trigonal Mg4Zn4S5Te3 in P3m1, neutral vacant Te site (Va_Te) (site 1 of 3), 64-atom host supercell
functional: HISS
calculated widest gap in the density of states around EF: 1.329 eV
calculated E_gap (HOMO-LUMO): 1.329 eV

cubic Mg4AlNbO8 in F-43m, neutral vacant Nb site (Va_Nb), 56-atom host supercell
functional: RS-DDH
remark: doubtful
calculated widest gap in the density of states around EF: 2.780 eV

ReSTe in F-43m, W substituting for Re, 1 in 16
functional: r2SCAN+D3(BJ)-ATM
calculated widest gap in the density of states around EF: 0.207 eV
calculated E_gap (HOMO-LUMO): 0.000 eV

MgZnSeTe in R3m, neutral Te vacancy, 28-atom cell
functional: PBEsol0
calculated widest gap in the density of states around EF: 2.112 eV
calculated E_gap (HOMO-LUMO): 2.112 eV

orthorhombic Zn4SeTe3 in Pmm2, neutral vacant Te site (Va_Te) (site 2 of 2), 32-atom host supercell
functional: DFT-PBEsol
calculated widest gap in the density of states around EF: 1.443 eV
calculated E_gap (HOMO-LUMO): 1.443 eV

In7GaTe3Se5 in P3m1
functional: HSE06+D3(BJ)
calculated widest gap in the density of states around EF: 0.676 eV
calculated E_gap (HOMO-LUMO): 0.676 eV

triclinic AsNbO4 in P-1, As-site Si (Si_As), 1 out of 6
functional: hybrid DFT (HSE06)
calculated widest gap in the density of states around EF: 2.332 eV
calculated E_gap (HOMO-LUMO): 2.332 eV
cell spin magnetic moment: 1 Bohr magnetons
largest single-site spin moment (m_max): 0.127 Bohr magnetons

orthorhombic Si5GeSn4 in Imm2
functional: GW (G₀W₀@r2SCAN)
calculated widest gap in the density of states around EF: 0.468 eV
calculated E_gap (HOMO-LUMO): 0.468 eV

MnBi2S4 in I41/amd, Ag substituting for Mn, 1 in 4
functional: hybrid DFT (HSE06)
calculated widest gap in the density of states around EF: 1.688 eV
calculated E_gap (HOMO-LUMO): 0.000 eV
cell spin magnetic moment: 4 Bohr magnetons
largest single-site spin moment (m_max): 4.394 Bohr magnetons

monoclinic WMo3S4Te4 in Cm
functional: r2SCAN0
calculated widest gap in the density of states around EF: 1.782 eV
calculated E_gap (HOMO-LUMO): 1.782 eV

LuVO4 in C2/c, Rh substituting for V, 1 in 4
functional: hybrid DFT (HSE06)
calculated widest gap in the density of states around EF: 1.924 eV
calculated E_gap (HOMO-LUMO): 1.924 eV
experimental value: LuVO4 (I41/amd): optical gap = 3.76 eV (at an unstated temperature, by optical absorption, on a single crystal)

In2Si2O7 in Fd-3m, Cu substituting for Si, 1 in 8
functional: vdW-DF-C09
calculated widest gap in the density of states around EF: 0.980 eV
calculated E_gap (HOMO-LUMO): 0.063 eV

reidite (ZrSiO4) in I41/a, Au substituting for Zr, 12.5% Au
functional: DFT (r2SCAN)
calculated widest gap in the density of states around EF: 3.046 eV
calculated E_gap (HOMO-LUMO): 0.328 eV
experimental value: undoped ZrSiO4 (I41/amd): band gap = 7.1 eV (estimate from synchrotron-excited luminescence spectra)

monoclinic GeSi2 in Pm, Si-site B (B_Si) (site 4 of 8), 1 out of 16
functional: optB88-vdW
calculated widest gap in the density of states around EF: 0.515 eV
calculated E_gap (HOMO-LUMO): 0.000 eV

orthorhombic LaTaO4, Ta-site Pt (Pt_Ta), 1 out of 4
functional: DFT (r2SCAN)
calculated widest gap in the density of states around EF: 1.852 eV
calculated E_gap (HOMO-LUMO): 0.210 eV

triclinic BeHg3S4 in P1, Hg-site In (In_Hg) (site 3 of 3), 1 out of 12
functional: hybrid DFT (HSE06)
calculated widest gap in the density of states around EF: 1.149 eV
calculated E_gap (HOMO-LUMO): 0.000 eV

orthorhombic CoAsO4 in Pnc2, neutral vacant Co site (Va_Co), 48-atom host supercell
functional: hybrid DFT (HSE06)
remark: doubtful
calculated widest gap in the density of states around EF: 1.982 eV

CaMn2NAs in Cmcm, neutral Ca vacancy, 30-atom cell
functional: DFT (r2SCAN)
calculated widest gap in the density of states around EF: 0.594 eV
calculated E_gap (HOMO-LUMO): 0.000 eV

chalcopyrite ZnSnP2, Sn-site Zr (Zr_Sn), 1 out of 8
functional: HSEsol
calculated widest gap in the density of states around EF: 1.619 eV
calculated E_gap (HOMO-LUMO): 1.619 eV
experimental value: undoped ZnSnP2 (I-42d): band gap = 1.45 eV (298 K)

monoclinic MgCd2ZnO4 in C2/m
functional: DFT (r2SCAN)
calculated widest gap in the density of states around EF: 1.164 eV
calculated E_gap (HOMO-LUMO): 1.164 eV

MgTlO6I in P312, neutral He interstitial, 27-atom cell
functional: TASK
calculated widest gap in the density of states around EF: 1.482 eV
calculated E_gap (HOMO-LUMO): 1.482 eV

triclinic MgCd2Se3 in P1, Se-site Bi (Bi_Se) (site 1 of 6), 1 out of 12
functional: r2SCAN+D3(BJ)
remark: doubtful: the moment doesn't fit the electron count, so bands are partly filled on this k-mesh
calculated widest gap in the density of states around EF: 0.424 eV
calculated E_gap (HOMO-LUMO): 0.000 eV

trigonal Y2CN2O2 in P-3m1, N-site As (As_N), 1 out of 18
functional: B3LYP
calculated widest gap in the density of states around EF: 4.911 eV
calculated E_gap (HOMO-LUMO): 4.911 eV

monoclinic In3AlSe6 in Cm, In-site Hg (Hg_In) (4-fold site), 1 out of 12
functional: DFT (LDA)
calculated widest gap in the density of states around EF: 0.495 eV
calculated E_gap (HOMO-LUMO): 0.000 eV

Zn5SSe3Te in Cm
functional: hybrid DFT (HSE06)
calculated widest gap in the density of states around EF: 1.362 eV
calculated E_gap (HOMO-LUMO): 1.362 eV

monoclinic Ga5P3Se3 in Pm, Se-site As (As_Se) (2-fold site), 1 out of 9
functional: hybrid DFT (HSE06)
calculated widest gap in the density of states around EF: 1.146 eV
calculated E_gap (HOMO-LUMO): 0.000 eV

trigonal silver fulminate (AgNCO) in R-3
functional: hybrid DFT (HSE06)
calculated widest gap in the density of states around EF: 4.235 eV
calculated E_gap (HOMO-LUMO): 4.235 eV

triclinic BaBi2F12 in P-1, F-site O (O_F) (site 4 of 6), 1 out of 24
functional: DSH
calculated widest gap in the density of states around EF: 6.501 eV
calculated E_gap (HOMO-LUMO): 6.501 eV
cell spin magnetic moment: 1 Bohr magnetons
largest single-site spin moment (m_max): 1.021 Bohr magnetons

orthorhombic LiSc2NbN4 in Fmm2, Sc-site Zr (Zr_Sc), 1 out of 8
functional: hybrid DFT (HSE06)
calculated widest gap in the density of states around EF: 1.261 eV
calculated E_gap (HOMO-LUMO): 0.000 eV

hexagonal CaGa2As2 in P6_3/mmc, Ga-site In (In_Ga), 1 out of 28
functional: hybrid DFT (HSE06)
calculated widest gap in the density of states around EF: 0.468 eV
calculated E_gap (HOMO-LUMO): 0.468 eV

monoclinic Ba2SiTe4 in P2_1/m, Ba-site La (La_Ba) (site 2 of 2), 1 out of 8
functional: vdW-DF
remark: doubtful: the cell may not be fully relaxed
calculated widest gap in the density of states around EF: 1.096 eV

trigonal Th2N2S in P-3m1
functional: DD-RSH-CAM
calculated widest gap in the density of states around EF: 2.757 eV
calculated E_gap (HOMO-LUMO): 2.757 eV